Simulation summary

Within PBE+D3(BJ), ordered MoSe1.5Te0.5 in P3m1 is found to have a heat of formation of -0.57 eV/atom.
Within SevenNet-l3i5 (machine-learned potential), Fe2CoNi3B6 in Amm2 is found to have a bulk elastic modulus of 254 GPa.
Within HSE06+D4, InAlMgO4 in R3m is found to have a calculated bandgap energy of 4.06 eV.
Within GGA-PBE, anatase-type ZrO2 in I41/amd (external pressure of 3 GPa) is found to have a mean atomic volume of 14.3 A^3/atom. Experiment gives ZrO2 (P21/c) at ambient pressure a volume of 11.70 Å³/atom (diffraction).